DFT results

HISS run on triclinic AgGa2IS3 [P1], neutral vacant iodine site, 35-atom supercell finished: calculated widest DOS gap near the Fermi level E_F = 1.517 eV, calculated HOMO-LUMO energy gap ΔE_HL = 1.280 eV, total magnetic moment per cell = 1 Bohr magnetons, largest single-site spin moment (m_max) = 0.209 Bohr magnetons
BEEF-vdW run on hexagonal IrSc6SeTe [P-62c] finished: cell volume per atom = 21.4 Å3/atom
GGA-PBEsol run on hexagonal CrV5 [P63/mmc], neutral vacant vanadium site (12-fold site), 36-atom supercell finished: density of states within about 0.4 eV of the Fermi energy = 0.899 states/eV per atom
HSE06 run on Fe2Co4CGe2, (101) film, about 12 Å thick ({111} on the underlying cubic axes), with Rh for the outermost Co finished: calculated bandgap = 0.00 eV
GGA-PBEsol run on triclinic Ga3PdSr3 [P-1], neutral vacant gallium site (next to 1 Ga and 1 Pd), 28-atom supercell, referenced to the pure elements finished: formation enthalpy = 1.05 eV
r²SCAN run on Cs3H2F [I4/mmm], (100) surface, 6.5 Å film finished: E_surf = 0.26 J/m²
HSE06 run on hexagonal La2O3 [P-3m1], silicon on the oxygen site (6-fold site), with 11.1% silicon finished: calculated widest DOS gap near the Fermi level E_F = 1.335 eV, calculated HOMO-LUMO energy gap ΔE_HL = 0.589 eV, total magnetic moment per cell = 2 Bohr magnetons, largest single-site spin moment (m_max) = 0.486 Bohr magnetons [experiment: undoped La2O3 (hexagonal, P-3m1): band gap 5.8 eV]
GGA-PBEsol run on trigonal CMo2NTa2 [P-3m1] finished: elastic modulus C33 = 465.0 GPa, elastic modulus C44 = 124.6 GPa, Poisson's ratio from the Hill-averaged bulk and shear moduli = 0.302, v_L (polycrystal) = 5.974 km s⁻¹, aggregate shear-wave velocity V_S = 3.180 km s⁻¹, θ_D from the mean sound velocity = 451.5 K
HISS run on trigonal C3HfNb2 [P-3m1], zirconium on the niobium site, 1-in-8 replacement finished: density of states within about 0.4 eV of the Fermi energy = 0.212 states/eV per atom
GGA-PBEsol run on tetragonal AsMnNi14 [P4/mmm], neutral manganese antisite on the nickel site (site 2 of 5), 32-atom supercell finished: density of states within about 0.4 eV of the Fermi energy = 1.303 states/eV per atom, spin polarization around the Fermi energy = -28.47 %, total magnetic moment per cell = 21.41 Bohr magnetons, largest single-site spin moment (m_max) = 3.097 Bohr magnetons
HSE06 run on rhombohedral N2ScZr(11-20) [R-3m], thickness t = 8.0 Å finished: calculated bandgap = 0.00 eV
LDA run on Heusler Fe2GaTi finished: calculated bandgap = 0.00 eV
GGA-PBEsol run on rhombohedral C7Ta5Ti2 [R-3m], silicon on the carbon site (site 1 of 4), with 14.3% silicon finished: density of states within about 0.4 eV of the Fermi energy = 0.362 states/eV per atom
optB88-vdW run on trigonal F6PdTl2 [P-3m1], indium on the thallium site, 1-in-6 replacement (remark: doubtful: it includes the strain energy of another functional's geometry) finished: substitution energy E_sub = 0.33 eV
HSEsol run on CaPb4S5 [Immm], (100) surface, 8.3 Å film finished: calculated bandgap = 2.21 eV
mBEEF run on triclinic Al2GaY8 [P-1], neutral vacant yttrium site (next to 3 Al, 1 Ga and 7 Y), 33-atom supercell, referenced to the pure elements (remark: doubtful: it includes the strain energy of another functional's geometry) finished: formation enthalpy = 1.06 eV
r²SCAN run on tetragonal BaMnP [P4/nmm], arsenic on the phosphorus site, 1-in-8 replacement finished: density of states within about 0.4 eV of the Fermi energy = 0.604 states/eV per atom, spin polarization around the Fermi energy = -28.70 %, total magnetic moment per cell = 14.59 Bohr magnetons, largest single-site spin moment (m_max) = 2.242 Bohr magnetons
HSE06 run on tetragonal C2HfN2Ti3 [P4mm], vanadium on the titanium site (site 1 of 3), 1-in-12 replacement (remark: doubtful: it includes the strain energy of another functional's geometry) finished: substitution energy E_sub = 1.03 eV
GGA-PBEsol run on trigonal Al3Ni2Pt(10-10) [P-3m1], thickness t = 10.8 Å finished: WF = 4.64 eV
PET-MAD-S 1.6 (machine-learned potential) run on tetragonal AsCu4Ge3La2 [P4mm], silicon on the germanium site (site 1 of 3), 1-in-9 replacement finished: substitution energy E_sub = -0.04 eV
mTASK run on Ir2Co5 [C2/m] finished: net spin moment = 1.75 μ_B/atom
HSE06 run on trigonal CrLiSe2(11-20) [P-3m1], thickness t = 10.9 Å finished: net spin moment = 0.75 μ_B/atom
r²SCAN run on GdCr2Si2 [I4/mmm], (100) surface, 5.7 Å film finished: calculated bandgap = 0.00 eV
r²SCAN run on B2 CoFe, scandium on the cobalt site, with 12.5% scandium finished: lattice parameter a = 2.876 Å, average bond length at the dopant site (8 nearest neighbors) = 2.563 Å, per-atom volume change ΔV/V_0 = 3.971 %
LDA run on rhombohedral CaLaO6Ti2 [R32] finished: density of states within about 0.4 eV of the Fermi energy = 0.275 states/eV per atom
HSE06 run on hexagonal Al9Mn3Si [P63/mmc] (remark: doubtful: the moment doesn't fit the electron count, so bands are partly filled on this k-mesh) finished: calculated HOMO-LUMO energy gap ΔE_HL = 0.000 eV, largest single-site spin moment (m_max) = 2.502 Bohr magnetons
HSE06 run on trigonal BaSn2Te3(10-10) [P-3m1], thickness t = 15.9 Å finished: calculated bandgap = 1.00 eV
vdW-DF-cx run on MgZnGa4Se6Te2 [C2] finished: hole effective mass (harmonic mean over directions) = 0.317 m₀
GGA-PBEsol run on Co [R-3m], (0001) surface, 14.7 Å film finished: WF = 4.75 eV [experiment: Co (hcp, P63/mmc): work function 5.1 eV ((0001) face, 300 K, photoemission)]
MACE-MPA-0+D3(BJ) (machine-learned potential) run on monoclinic Al2InP3(010) [Cc], thickness t = 17.8 Å finished: E_surf = 0.97 J/m²
r²SCAN run on AgBGeO4 [I-4], neutral Ge vacancy, 28-atom cell, from the pure elements finished: formation enthalpy = 8.08 eV
HSE06+D3(BJ) run on trigonal Br7Nb3S [P3m1], isolated sheet, 3-layer stack (remark: doubtful: the run may have ended in a false, metastable or unconverged electronic or spin state) finished: calculated bandgap = 0.20 eV